Calculated properties

Formula; Symmetry; System; Method; Remark; Result; lab value
Au2 Mg1 Sc1 Si2; P-6m2; -; PET-OMAD-S (machine-learned potential); -; "elastic constant C44 44.54 GPa; Poisson's ratio (Hill average) 0.284; longitudinal speed of sound in a polycrystal 4.558 km/s; transverse speed of sound in a polycrystal 2.504 km/s; elastic Debye temperature 322.6 K"; -
Cu3 Ge2 Rh4; P-3m1; -; HSE06; -; volume 13.0 Å³ per atom; -
ordered BaZr₀.₅Ti₀.₅N₂; P4mm; +2.4% biaxial strain in the (001) plane, other dimensions held; HSE06; -; theoretical band gap 1.99 eV; -
L12 TiCo₃; Pm-3m; +1.2% biaxial strain in the (110) plane; MS-B86bl; doubtful; volume 11.7 Å³ per atom; unstrained TiCo3 (Pm-3m): volume 11.38 Å³/atom (diffraction)
Cd2Pb2BiAs3; C2; on the lattice of Cd2Sn2BiAs3; r2SCAN; -; lowest optical phonon at the zone centre (negative if imaginary) 22.29 cm⁻¹; -
Al1 Fe1; Imma; +1% biaxial strain in the (001) plane; MS-PBEl; doubtful: it relaxed to a cell whose proportions differ from the given one's by over 8%; magnetic moment 0.99 μB per atom; -
rock-salt GaTe; -; -; r2SCAN; -; "density 6.501 g/cm³; mean distance to the nearest neighbour 2.932 Å; lattice constant a 5.864 Å; mean distance from the Ga site to its 6 nearest neighbours 2.932 Å"; GaTe (monoclinic, C2/m): density 5.44 g/cm³
monoclinic ZnWO₄; -; +2.4% uniaxial strain along [001], other dimensions held; TASK; -; theoretical smallest direct gap 3.766 eV; -
LiAg2NbSe2S2; P2; -; PBEsol; -; static dielectric constant 5.4; -
ordered Ge₀.₅Si₀.₅C; P-6m2; +0.5% uniaxial strain along [11-20]; r2SCAN+rVV10; -; "energy relative to the unstrained cell 0.502 meV/atom; uniaxial stress, positive in tension 2.200 GPa"; -
Sb1 Sc4 Te4; C2/m; -2% uniaxial strain along [001]; r2SCAN; -; "longest distance from Te to its first shell of neighbours 2.964 Å; mean transverse strain 0.523 %"; -
PtNiSi2; Pmc21; on the lattice of CoNiSi2; rev-vdW-DF2; -; density of states within about 0.2 eV of the Fermi level 0.243 states/eV per atom; -
In3SbSe2; I4/mmm; +2.4% uniaxial strain along [110]; LDA; -; volume 25.2 Å³ per atom; -
C1 Ge3 Pb1 Si3; Amm2; on the lattice of SnSi3CGe3; PBEsol; -; "mean distance to the nearest neighbour 2.234 Å; mean distance from the Pb site to its 4 nearest neighbours 2.715 Å"; -
Ge2 Hg1 Ni1 Y1; I-4m2; -; r2SCAN; -; density of states within about 0.2 eV of the Fermi level 0.244 states/eV per atom; -
NaBa4CuC2O10; I-42m; at 12 GPa; PBEsol; -; volume 12.7 Å³ per atom; -